Crystal & Space group & Case & Theory & Result & experimental value \\
\hline
SrMg3PbN4 & Cm & +3% uniaxial strain along [001] & HSE06 & calculated E_g^dir 1.367 eV & - \\
tetragonal Al4N3Sb & P-4m2 & - & r²SCAN & volume per atom 14 Å^3/atom & - \\
hexagonal In2Pt3 & P63/mmc & uniaxially strained by -2% along [1-100] & r²SCAN & unit-cell edge length a 5.546 Å; lattice parameter c 13.92 Å; ρ_calc 14.40 g/cm3; mean nearest-neighbour distance 2.743 Å; shortest In–neighbor distance in the first coordination shell 2.734 Å; longest In bond length in the first coordination shell 2.906 Å & unstrained In2Pt3 (hexagonal Pt3Tl2 type, P63/mmc): a = 5.576, c = 13.692 Å (300 K, x-ray powder diffraction) \\
RbLiGeF6 & P312 & +3% biaxial strain in the (11-20) plane & mBEEF & photon energy at which the absorption coefficient reaches 10 μm⁻¹ 7.873 eV; reflectivity at 589 nm 2.302 %; refractive index n (λ = 589 nm) 1.358; Im(ñ) at 589 nm 0.000; refractive index n (λ = 193 nm) 1.453; Im(ñ) at 193 nm 0.000 & - \\
orthorhombic Ti4MgCaO10 & Amm2 & - & PBEsol & calculated E_g^dir 2.769 eV & - \\
hexagonal SbSeCl & P63mc & - & QSGW & calculated E_g^dir 2.042 eV & - \\
NbOI2 & C2/m & - & MACE-MPA-0+D3(BJ) (machine-learned potential) & lowest ω_opt(Γ) (< 0 if imaginary) -42.69 1/cm & - \\
tetragonal carbon dioxide & P42/mnm & - & LDA & calculated E_g^dir 7.004 eV & - \\